Calculated properties

Task: estimate the LDA result for the (010) surface of GeSiO4 (Cmmm) (9.2 Å film).
Answer: electron affinity 5.90 eV

Task: estimate the SevenNet-l3i5 (machine-learned potential) result for orthorhombic TaNbO5 (#38).
Answer: volume 14.3 Å³/atom

Task: estimate the r2SCAN+rVV10 result for Br replacing S (BrS) (site 3 of 3) in triclinic ordered SnS0.75Se1.25 (#1) (substituted fraction x = 1/6).
Answer: theoretical widest gap near the Fermi level 0.677 eV and theoretical gap between filled and empty levels 0.000 eV

Q: What does PBE give for monoclinic ordered Bi4Te1.5Se1.5 (#12)?
A: The volume is 34.0 Å³/atom.

Experimentally, SnSSe (alloy, P-3m1) has a band gap of 1.59 eV (nanostructure, diffuse reflectance).
Q: What does WC give for a sheet of SnSSe (P-3m1) (1 layer)?
A: The theoretical band gap is 0.86 eV.

Task: estimate the PBE result for cubic Sr2TiMnO6 (#225) (remark: not the ground state).
Answer: largest spin moment on one atom 2.658 μB

Q: What does PBEsol give for the (100) surface plane of orthorhombic AgCuPdSn (#31) (4.5 Å slab)?
A: The mean distance to the nearest neighbour is 2.657 Å, the distance between the film's outermost nuclei is 2.527 Å and the shortest distance between two atoms is 2.578 Å.

Q: What does LDA give for the (010) surface plane of orthorhombic RuVO4 (#65) (9.9 Å slab)?
A: The density of states within about 0.2 eV of the Fermi level is 0.681 states/eV per atom.

Q: What does LDA give for neutral W on the S site (WS) (next to 3 Mo) in hexagonal ordered W0.5Mo0.5S2 (#187) (24-atom cell, μi = μi(pure element)) (remark: doubtful: it includes the strain energy of another functional's geometry)?
A: The formation energy is 6.86 eV.

Q: What does vdW-DF2 give for triclinic Ti2NbAl9 (#2)?
A: The density of states within about 0.4 eV of the Fermi level is 0.369 states/eV per atom.

Task: estimate the PBEsol0 result for a neutral Sc-on-Sb antisite in ScGe2SbTe5 (P3m1) (36-atom cell).
Answer: theoretical widest gap near the Fermi level 1.587 eV and theoretical gap between filled and empty levels 1.587 eV

Task: estimate the r²SCAN result for a (11-20)-oriented film of molybdenum mononitride (~9 Å thick).
Answer: density of states within about 0.2 eV of the Fermi level 0.558 states/eV per atom

Q: What does MACE-MPA-0 (machine-learned potential) give for Bi replacing Te (BiTe) (site 5 of 6) in triclinic Hg2ZnTe3 (#1) (substituted fraction x = 1/12)?
A: The substitution energy is 1.04 eV.

Q: What does revPBE give for the (110) surface plane of molybdenum (17.9 Å slab)?
A: The density of states within about 0.2 eV of the Fermi level is 0.777 states/eV per atom.

Task: estimate the PET-OMat-S+D3(BJ) (machine-learned potential) result for monoclinic ordered NbAs0.5P0.5 (#7).
Answer: volume 16.4 Å³/atom

In the lab, AlAs (zincblende, F-43m) shows an electron affinity of 3.51 eV (298 K).
Q: What does HSE06@PBE give for the (110) surface of zinc-blende AlAs (F-43m) (10.1 Å film)?
A: The electron affinity is 4.30 eV.

Q: What does PBE+D3 give for a sheet of Bi4SeTe5 (P2/m) (1 layer)?
A: The theoretical band gap is 0.93 eV.

Q: What does r²SCAN give for orthorhombic Ir7Pt (#65)?
A: The lattice constant a is 5.460 Å, the lattice constant b is 7.732 Å and the lattice constant c is 5.463 Å.

Q: What does LDA give for the (111) surface of L12 Pt3Zn (Pm-3m) (4.5 Å film)?
A: The density of states within about 0.2 eV of the Fermi level is 1.017 states/eV per atom.

Task: estimate the PET-MAD-S 1.6 (machine-learned potential) result for orthorhombic K2PdAs2 (#63).
Answer: volume 28.2 Å³/atom

Task: estimate the revPBE result for a 2D sheet of orthorhombic ordered W0.5Mo0.5Se2 (#59) (1 ML) (remark: doubtful: it includes the strain energy of another functional's geometry).
Answer: formation energy -0.58 eV/atom

In experiments on Zr (α (hcp), P63/mmc), the mean surface energy is 1.9 J/m².
Task: estimate the r²SCAN result for the (001) surface plane of face-centered cubic zirconium (9.1 Å slab).
Answer: surface energy 1.52 J/m2

Task: estimate the r²SCAN result for rhombohedral ordered Cd0.5Zn0.5Se0.5Te0.5 (#160).
Answer: volume 28.7 Å³/atom

Q: What does r²SCAN give for rhombohedral BaAl2B2O7 (#155) (remark: doubtful: it includes the strain energy of another functional's geometry)?
A: The formation energy is -3.03 eV/atom.

Task: estimate the PET-MAD-S 1.6 (machine-learned potential) result for the (110) surface plane of tetragonal niobium tetratelluride (#124) (18.4 Å slab).
Answer: surface energy 0.07 J/m2

Task: estimate the PBEsol result for Al substituting for Hg in K2HgO2 (I4/mmm) (1 in 5).
Answer: substitution energy -2.17 eV

Q: What does PET-OMat-S (machine-learned potential) give for the (110) surface of Fe3Ni2 (I4/mmm) (5.3 Å film)?
A: The surface energy is 2.48 J/m2.

Task: estimate the r²SCAN result for a neutral B interstitial defect (B_i) in monoclinic Hf5C2N3 (#12) (30-atom cell, μi = μi(pure element)) (remark: doubtful: it includes the strain energy of another functional's geometry).
Answer: formation energy 4.10 eV

Q: What does PBEsol give for the (001) surface of bcc Fe (Im-3m) (9.8 Å film)?
A: The density of states within about 0.2 eV of the Fermi level is 1.200 states/eV per atom, the spin polarisation near the Fermi level is -7.54 % and the largest spin moment on one atom is 2.876 μB.

Task: estimate the PBEsol result for Zr substituting for Ti in C15 TiCo2 (Fd-3m) (1 in 8).
Answer: density of states within about 0.4 eV of the Fermi level 1.377 states/eV per atom

Q: What does PBEsol give for orthorhombic PtIrSi2 (#31)?
A: The lattice constant a is 3.536 Å, the lattice constant b is 5.421 Å, the lattice constant c is 6.019 Å, the density is 12.76 g/cm³, the mean distance to the nearest neighbour is 2.400 Å and the shortest distance between two atoms is 2.399 Å.

Q: What does PBEsol+D3(BJ) give for a (11-20) film of LaCuO2 (about 8 Å thick)?
A: The electron affinity is 1.49 eV.